chalcopyrite ZnSnAs2 (I-42d), uniaxial strain ∥ [001]: -0.8% by PBEsol+U → V/N 25 Å^3/atom; vs experiment: unstrained ZnSnAs2 (I-42d): volume 25.04 Å³/atom (diffraction)
monoclinic La2YFe2RuSi6 (C2/m) by DFT (PBEsol) → aggregate compressional wave velocity VP 5.809 km/s, polycrystalline shear wave velocity 2.969 km/s, θD from elastic constants 381.2 K
Zn2SSe (I-42d), +1% biaxial strain in the (110) plane, other dimensions held by DFT-LDA → theoretical band-gap energy 1.3 eV
rhombohedral Cd4ZnSTe4 (R3m) by DFT (PBEsol) → lowest zone-center optical phonon frequency (negative if imaginary) 21.62 cm⁻¹
orthorhombic palladium silicide Pd2Si (Immm) by r2SCAN meta-GGA → formation energy per atom -0.5 eV/atom; vs experiment: Pd2Si (P-62m): formation enthalpy -240 kJ/mol (298 K)
trigonal magnesium cadmium tin sulfide MgCdSnS3 (P3m1), fixed MgPbSnS3 cell by HSE06 hybrid DFT → theoretical minimum direct energy gap 1.785 eV
hexagonal scandium oxide Sc3O (P63/mcm) by DFT (PBEsol) → theoretical band-gap energy 0.0 eV
cubic intermetallic Sr8Co3Ru (Pm-3m), fixed Sr8RuIr3 cell by HSE06 hybrid DFT → DOS within ~0.4 eV of EF 0.477 states/eV per atom, spin polarization near the Fermi level -4.64 %, maximum local spin moment 2.083 Bohr magnetons
sphalerite ZnTe, under +4.5% shear between [001] and [110] by r2SCAN+D3(BJ)-ATM → lowest zone-center optical phonon frequency (negative if imaginary) 176.2 cm⁻¹, mean electronic dielectric constant ε∞ 7.859, long-wavelength refractive index n∞ averaged over polarisation directions 2.804; vs experiment: unstrained ZnTe (cubic, F-43m): electronic permittivity 7.3 (300 K); unstrained ZnTe (cubic, point group -43m, F-43m): refractive index 3.01 (single crystal, at 616 nm)
chalcopyrite CuGaSe2 by DFT-LDA → formation energy per atom -0.5 eV/atom; vs experiment: formation enthalpy -316.6 kJ/mol
cubic scandium zinc oxide Sc3ZnO (Pm-3m) by SevenNet-l3i5 (machine-learned potential) → formation energy per atom -1.5 eV/atom
sphalerite ZnSe by AFQMC → cohesive energy 2.868 eV/atom; vs experiment: cohesive energy 2.58 eV per atom (printed per chemical bond, four bonds per atom pair)
LiAg2SO4F (P-42m) by BLYP (remark: doubtful: the cell and its end members may not have kept one structure) → mixing energy relative to Ag3SO4F and Li3SO4F in the P-43m structure 26.46 meV/atom
Hf2Zr2C (P-3m1) by SevenNet-l3i5 (machine-learned potential) → formation energy per atom -0.4 eV/atom
WNbC2 (Amm2) by PBEsol+DMFT → theoretical band-gap energy 0.0 eV
orthorhombic intermetallic Ru2CuAl (Pmmm) by DFT (PBEsol) → polycrystalline shear wave velocity 3.212 km/s, θD from elastic constants 456.8 K
hexagonal intermetallic TiAg3 (P63/mmc), (0001) biaxial strain, ε∥ = +2%, ε⊥ = 0 by HSE03 (remark: doubtful) → elastic strain energy 8.975 meV/atom, direction-averaged in-plane stress σip (positive for tension) 3.858 GPa
BaAg4Sb2 (R-3m), on the lattice of SrAg4Sb2 by DFT (PBEsol) → theoretical band-gap energy 0.0 eV
rhombohedral Mg6HgS6Se (R3m) by DFT (PBEsol) → V/N 23 Å^3/atom
orthorhombic intermetallic Ca2RhCuGa (Imm2), at a pressure of 1 GPa by r2SCAN meta-GGA (remark: without LO-TO splitting) → top zone-centre optical mode 235 cm⁻¹
hexagonal intermetallic CaLiAl (P-62m) by HSEsol (remark: doubtful) → DOS within ~0.2 eV of EF 0.794 states/eV per atom
tetragonal intermetallic TiAg2In4 (P4/mmm) by PET-MAD-S 1.6 (machine-learned potential) → V/N 21 Å^3/atom
B1 InAs by HISS → V/N 22 Å^3/atom; vs experiment: InAs (F-43m): volume 27.79 Å³/atom (diffraction)
orthorhombic zinc bismuth iodide ZnBiI (Cmcm), uniaxial strain ∥ [001]: +1.6% by DFT-LDA (remark: without LO-TO splitting) → top zone-centre optical mode 199 cm⁻¹
hexagonal hafnium titanium sulfide Hf5TiS6 (P-62m), (0001) biaxial strain, ε∥ = +2%, ε⊥ = 0 by r2SCAN meta-GGA (remark: without LO-TO splitting) → top zone-centre optical mode 341 cm⁻¹
Mg2CdZnO4 (P-4m2), at 8 GPa by r2SCAN meta-GGA → V/N 12 Å^3/atom
tetragonal scandium copper selenide ScCuSe2 (P-421m) by r2SCAN meta-GGA → formation energy per atom -1.3 eV/atom
tetragonal intermetallic PtZn3 (I4/mmm) by DFT (PBEsol) → electrical resistivity at 300 K 10 μΩ·cm
Cd3HgS3Se (P3m1) by PET-OMAD-S+D3(BJ) (machine-learned potential) → lowest zone-center optical phonon frequency (negative if imaginary) 21.94 cm⁻¹, mean κ_lat (T = 300 K) 1.802 W/(m K), in-plane (⊥ c) lattice thermal conductivity at 300 K 2.155 W/(m K), lattice thermal conductivity in the c direction at 300 K 1.096 W/(m K), average lattice thermal conductivity of the isotopically pure crystal at 300 K 1.829 W/(m K)
orthorhombic scandium indium oxide ScInO3 (Pnma) by SevenNet-0+D3(BJ) (machine-learned potential) → bulk modulus 148 GPa
tetragonal intermetallic WPtAu (I4mm), fixed WPtNi cell by r2SCAN+rVV10 (remark: doubtful) → free-carrier plasma energy in the c direction 5.560 eV
orthorhombic intermetallic CaAgZn2Al (Imm2) by SCAN → DOS within ~0.2 eV of EF 0.470 states/eV per atom